Simulation summary

ScBiTe3 (scandium bismuth telluride) (space group No. 2) / B3PW91 / calculated bandgap: 1.90 eV
SnPtTe4 (tin platinum telluride) (space group No. 74) / PBEsol / mean atomic volume: 30.3 Å³/atom
intermetallic MgTi2Pt4Zn (space group No. 166) / PET-OMat-S (machine-learned potential) (remark: without LO-TO splitting) / top zone-centre optical mode: 306 1/cm
Zn6Se4TeS (space group No. 21) / HSE06 / calculated bandgap: 2.34 eV
manganese dihydride (space group No. 225) / HSE06 / calculated bandgap: 0.00 eV
HfMn2AsP (space group No. 107) / vdW-DF3-opt1 / DOS near E_F (about ±0.4 eV): 0.785 states/eV per atom
Sc2Rh4SnGe (scandium rhodium tin germanide) (space group No. 129) / HISS / mean atomic volume: 15.3 Å³/atom
intermetallic MoCu5 (space group No. 65) / SOGGA / DOS near E_F (about ±0.2 eV): 0.524 states/eV per atom
intermetallic LaCoIn4 (space group No. 63) / SevenNet-l3i5 (machine-learned potential) / bulk modulus: 63 GPa
AuPd2CoSn2 (space group P3m1) / HSE06 / lowest zone-center optical phonon frequency (negative if imaginary): 71.89 1/cm
Y2Mn3NiSi4 (yttrium manganese nickel silicide) (space group No. 115) / PBEsol / DOS near E_F (about ±0.2 eV): 0.583 states/eV per atom / Voigt–Reuss–Hill shear modulus: 81.67 GPa / VRH Young's modulus: 206.7 GPa / elastic modulus C11: 222.1 GPa / elastic modulus C12: 107.2 GPa / elastic modulus C13: 112.0 GPa
Ag2CuF4 (space group Cmce), -0.5% biaxial strain in the (001) plane / r²SCAN / net magnetic moment μ: 0.14 Bohr magnetons per atom
Cu2Te2Se (space group No. 12) / AM05 (remark: doubtful: it includes the strain energy of another functional's geometry) / enthalpy of formation: 0.03 eV per atom
HT-TiPtGe / PBEsol / mean atomic volume: 15.3 Å³/atom
ZrNi2Ge3 (zirconium nickel germanide) (space group No. 139) / PET-OMat-S (machine-learned potential) / mean atomic volume: 15.7 Å³/atom
intermetallic SrAu3Pb (space group No. 129) / r2SCAN+rVV10+SOC (remark: doubtful: it includes the strain energy of another functional's geometry) / enthalpy of formation: -0.36 eV per atom
MgCdBe2Te4 (magnesium cadmium beryllium telluride) (space group No. 156) / HSE06 / elastic modulus C33: 108.8 GPa / elastic modulus C44: 14.26 GPa / Poisson's ratio (Hill): 0.309 / aggregate compressional wave velocity V_P: 3.837 km s⁻¹ / transverse sound velocity v_t of the polycrystalline aggregate: 2.018 km s⁻¹ / Debye temperature derived from elastic moduli: 221.0 K
CoGe (space group P63/mmc), started as P63/mmc / HSE06 (remark: doubtful: it includes the strain energy of another functional's geometry) / relative energy vs. the C2/m polymorph: 70.01 meV/atom
intermetallic LaFe4Al8 (space group No. 139), -1.5% biaxial strain in the (001) plane / PBEsol / strain component in the direction normal to (001): 0.604 %
CB4Cl6O (space group R3m), at 0.5 GPa / r2SCAN+D3(BJ) / mean atomic volume: 20.2 Å³/atom [measured: CB4Cl6O (R3m) at ambient pressure: volume 22.69 Å³/atom (292 K, diffraction)]
HfSeTe (space group No. 24) / optB88-vdW / calculated minimum direct energy gap: 1.517 eV
intermetallic Pd6NiBi (space group No. 123) / AM05 / net magnetic moment μ: 0.15 Bohr magnetons per atom
C7BrF4N (space group No. 33), at 4 GPa / LDA / m_h* (harmonic average over directions): 2.610 m_e
SrMoWS6 (strontium molybdenum tungsten sulfide) (space group No. 15) / TASK / electron effective mass m*: 0.60 m_e
BaSr3Zr4O12 (barium strontium zirconium oxide) (space group No. 111) / TASK (remark: doubtful) / m_h* (harmonic average over directions): 2.560 m_e
intermetallic W6Ni7 (space group No. 166), +1.5% biaxial strain in the (0001) plane, other dimensions held / r²SCAN / DOS near E_F (about ±0.4 eV): 1.066 states/eV per atom / total energy per atom referenced to zero strain: 11.64 meV/atom / avg. in-plane stress (+ = tension): 9.607 GPa
NaMg5 (space group P6/mmm), on the lattice of SrMg5 / HSE06 / DOS near E_F (about ±0.2 eV): 0.404 states/eV per atom / Voigt–Reuss–Hill shear modulus: 18.22 GPa / VRH Young's modulus: 43.05 GPa / elastic modulus C11: 38.85 GPa / elastic modulus C12: 9.65 GPa / elastic modulus C13: 11.73 GPa
Cr3C2 (space group Cmcm), +2.4% uniaxial strain along [010] / optB86b-vdW / DOS near E_F (about ±0.2 eV): 0.725 states/eV per atom
C7H8N4S (space group P21), at 2 GPa / rVV10 / m_h* (harmonic average over directions): 2.368 m_e
bismuth vanadate (space group No. 63) / PET-MAD-S 1.6 (machine-learned potential) / bulk modulus: 61 GPa [measured: BiVO4 (C2/c): bulk modulus 150 GPa]
Ni12AlP3 (nickel aluminum phosphide) (space group No. 123) / rMS-RPBEl / calculated bandgap: 0.00 eV
cesium uranyl chloride (space group No. 12), +2.25% biaxial strain in the (001) plane / HSE06 (remark: doubtful) / electron effective mass m*: 8.02 m_e